rhombohedral Ni2Co3Si10 (R-3m, No. 166), -0.8% (11-20) biaxial strain by PBE => mean atomic volume 12.8 Å^3/atom
Sn7ZnO8 (Pmm2), -1% biaxial strain in the (001) plane by HSE06@PBE => calculated lowest direct bandgap 1.829 eV
tetragonal SnZrPb2O6 (P4/mmm, No. 123) by PET-OMAD-S (machine-learned potential) => mean atomic volume 13.9 Å^3/atom
trigonal ordered Ga0.5Al0.5As (P3m1, No. 156) by PET-OMat-S (machine-learned potential) => bulk modulus 63 GPa
orthorhombic Ti4CN3 (Cmmm, No. 65), +0.8% (010) biaxial strain by PBE => mean density of states in a window of roughly ±0.2 eV centred on EF 0.365 states/eV per atom
orthorhombic LiGeVO4 (Cmcm, No. 63) by r²SCAN => largest single-site spin moment (m_max) 1.840 μB
Ge2COS (Cc), -1.5% biaxial strain in the (001) plane by MACE-MPA-0 (machine-learned potential) => mean atomic volume 17.3 Å^3/atom
orthorhombic ZrGe2SiO8 (Cmmm, No. 65) by r²SCAN => energy difference ΔE with respect to the Cmm2 ordered configuration -16.17 meV per atom
tetragonal ordered W0.5Mo0.5S3 (P4/mmm, No. 123), under an applied pressure of 4 GPa by vdW-DF-C09 => mean atomic volume 24.3 Å^3/atom
FeSi-type CrSi by PBEsol => crystal density 5.622 g/cm³, mean nearest-neighbour (NN) spacing 2.291 Å, unit cell dimension a 4.557 Å, mean distance d_avg of the 13 nearest atoms from the Cr site 2.607 Å; vs expt.: density = 5.43 g/cm³ (pycnometry), a = 4.629 Å (cubic B20, X-ray diffraction)
rhombohedral MnSe (R-3m, No. 166), under an applied pressure of 4 GPa by HSE06 => largest single-site spin moment (m_max) 4.400 μB
HfV3Nb2N6 (P3m1) by PBE => mean density of states in a window of roughly ±0.4 eV centred on EF 0.634 states/eV per atom
monoclinic PtPd3Ge2Si2 (Pm, No. 6) by MACE-MPA-0 (machine-learned potential) => lowest zone-centre optic mode frequency (negative when imaginary) 61.05 cm⁻¹
tetragonal CoKF3 (P4/mmm, No. 123), +1.6% uniaxial deformation along [110] by LDA => largest single-site spin moment (m_max) 2.594 μB; vs expt.: unstrained CoKF3 (P4/mmm): ordered moment = 3.33 μB (powder, for Co, neutron diffraction)
hexagonal NiLa4OS6 (P63mc, No. 186) by PBE => mean atomic volume 22.0 Å^3/atom
TaSbO5 (Pm) by LDA => crystal density 6.708 g/cm³, unit cell dimension a 3.837 Å, angle β between the conventional lattice vectors a and c 104.6 °
tetragonal SnPb3S4 (P4/mmm, No. 123), lattice parameters set to Pb3SnSe4 values by PBEsol => calculated bandgap energy 0.25 eV
PdBr2, ultrathin sheet by PBEsol (remark: without LO-TO splitting) => highest Γ-point phonon frequency 178 cm⁻¹
trigonal Cu6TeSe5 (P3m1, No. 156), +2% (0001) biaxial strain by LDA (remark: doubtful: the k-mesh, or the interpolation on it, may be too coarse) => mean density of states in a window of roughly ±0.4 eV centred on EF 0.381 states/eV per atom
orthorhombic ZrPbO3 (Amm2, No. 38), +3% (001) biaxial strain by PBEsol => unit cell dimension a 4.238 Å, b lattice parameter 6.037 Å, lattice parameter c 5.834 Å, crystal density 7.708 g/cm³, mean nearest-neighbour (NN) spacing 2.112 Å, distance from zirconium to the closest atom in its first coordination shell 2.032 Å; vs expt.: ZrPbO3 (Amm2): a = 4.134, b = 5.89, c = 5.897 Å (diffraction, on the paper's own axes); unstrained ZrPbO3 (Pbam): density = 8.3 g/cm³
orthorhombic CO2 (C2221, No. 20) by PBEsol => electron effective mass m* 1.75 m_e
InGa2PBi2 (I-4m2), +2% uniaxial strain along [100], other dimensions held by SevenNet-0 (machine-learned potential) => strain energy per atom 1.328 meV per atom, uniaxial tensile stress (negative in compression) 0.689 GPa
hexagonal Cu3GdP3 (P63/mmc, No. 194) by PBE+U => mean atomic volume 17.5 Å^3/atom
rhombohedral ScGaO3 (R3m, No. 160) by MACE-MPA-0 (machine-learned potential) => mean atomic volume 12.0 Å^3/atom